Task: estimate the PET-OMAD-S (machine-learned potential) result for orthorhombic ordered AlP0.25Sb0.75 (Amm2, no. 38).
Answer: volume 26.7 Å³/atom

Task: estimate the DFT-PBEsol result for orthorhombic ordered Zn0.75Cd0.25Te (Amm2, no. 38).
Answer: volume 31.0 Å³/atom

In experiments on TeO3 (R-3c), the volume is 11.35 Å³/atom (diffraction).
Task: estimate the DFT-PBEsol result for TeO3 (Pnna).
Answer: volume 13.2 Å³/atom

Task: estimate the MS-PBEl result for TiRu2RhAl2 (P2/m).
Answer: volume 13.7 Å³/atom

Task: estimate the DFT-HSE06 result for orthorhombic Sn2Si2CGe3 (Amm2, no. 38) (-1.5% uniaxial strain along [001]).
Answer: volume 21.3 Å³/atom

Task: estimate the DFT (LDA) result for trigonal CsRbTeF6 (P3, no. 143) (+0.5% biaxial strain in the (0001) plane).
Answer: volume 17.4 Å³/atom

Q: What does vdW-DF2 give for tetragonal Nb5Mo3 (P4/mmm, no. 123)?
A: The volume is 18.2 Å³/atom.

Q: What does r2SCAN+rVV10 give for cubic YNi4In (F-43m, no. 216)?
A: The volume is 14.1 Å³/atom.

Q: What does HISS give for orthorhombic Zr4RuCu (Cmmm, no. 65)?
A: The volume is 19.2 Å³/atom.

Measurements on Pt2Si (I4/mmm) find a volume of 15.49 Å³/atom (diffraction).
Q: What does DFT-r2SCAN give for α-diplatinum silicide?
A: The volume is 14.5 Å³/atom.

In the lab, Sn (Fd-3m) shows a volume of 34.19 Å³/atom (diffraction).
Q: What does DFT-r2SCAN give for α-tin (Fd-3m, no. 227)?
A: The volume is 35.4 Å³/atom.

Measurements on YPtSb (F-43m) find a volume of 23.05 Å³/atom (diffraction).
Q: What does DFT (LDA) give for half-Heusler yttrium platinum antimonide?
A: The volume is 22.6 Å³/atom.

Experimentally, LiBO2 (P21/c) has a volume of 9.26 Å³/atom (diffraction).
Task: estimate the PET-MAD-S 1.6 (machine-learned potential) result for tetragonal lithium metaborate.
Answer: volume 7.1 Å³/atom

Q: What does mBEEF give for LaAu4Sb (F-43m)?
A: The volume is 21.0 Å³/atom.

Q: What does PET-OMAD-S+D3(BJ) (machine-learned potential) give for tetragonal ordered ZnGe0.5Si0.5Sb2 (I-4, no. 82)?
A: The volume is 26.6 Å³/atom.

Task: estimate the PET-OMAD-S (machine-learned potential) result for rhombohedral NaScS2 (R-3m, no. 166).
Answer: volume 19.7 Å³/atom

Task: estimate the DFT-HSE06 result for BaSr3SnGe3 (Pmm2).
Answer: volume 31.7 Å³/atom

Q: What does DFT-r2SCAN give for monoclinic CdMgZnSSe2 (Cc, no. 9) (-1.5% uniaxial strain along [010])?
A: The volume is 24.5 Å³/atom.

Q: What does DFT-r2SCAN give for Sr2PdCu (R3m) (-2% biaxial strain in the (11-20) plane)?
A: The volume is 31.4 Å³/atom.

Q: What does DFT-r2SCAN give for CsRbSrCaAs2 (Pmm2)?
A: The volume is 38.4 Å³/atom.

Task: estimate the PET-OMAD-S (machine-learned potential) result for PbSi3Ge4 (R3m).
Answer: volume 23.5 Å³/atom

Q: What does DFT-r2SCAN give for rhombohedral Ta2V3Ge (R-3m, no. 166)?
A: The volume is 14.9 Å³/atom.

Task: estimate the DFT-r2SCAN result for orthorhombic Mg2OS (Pmmn, no. 59) (-0.8% biaxial strain in the (001) plane).
Answer: volume 13.6 Å³/atom

Measurements on LiO (P63/mmc) at ambient pressure find a volume of 8.37 Å³/atom (diffraction).
Task: estimate the DFT-r2SCAN result for hexagonal lithium peroxide (LiO) (P-62m, no. 189) (at 9 GPa).
Answer: volume 7.3 Å³/atom

Q: What does MS-B86bl give for monoclinic ordered Mg0.25Zn0.5Cd0.25S0.5Se0.5 (Pm, no. 6)?
A: The volume is 23.9 Å³/atom.

Task: estimate the HSEsol result for rhombohedral Zr2Ir3Cd2 (R-3m, no. 166).
Answer: volume 18.3 Å³/atom

Q: What does PET-OMat-S (machine-learned potential) give for RbCd4P2As (P4/mmm)?
A: The volume is 27.0 Å³/atom.

Task: estimate the HISS+SOC result for cubic BaMgZnAl (F-43m, no. 216) (at 1.5 GPa).
Answer: volume 25.3 Å³/atom

Q: What does DFT-HSE06 give for monoclinic ordered In0.5Ga0.25Al0.25As0.75P0.25 (Cm, no. 8) (-2% biaxial strain in the (001) plane)?
A: The volume is 24.3 Å³/atom.

Task: estimate the r2SCAN+rVV10 result for CaFe2HfO6 (R3) (remark: not the ground state).
Answer: volume 11.5 Å³/atom

In the lab, IrGa2 (Cmcm) shows a volume of 15.32 Å³/atom (diffraction).
Q: What does N12 give for cubic IrGa2 (Fm-3m, no. 225)?
A: The volume is 16.8 Å³/atom.

Task: estimate the DFT-r2SCAN result for tetragonal NaPtPS4 (I4/mcm, no. 140).
Answer: volume 23.8 Å³/atom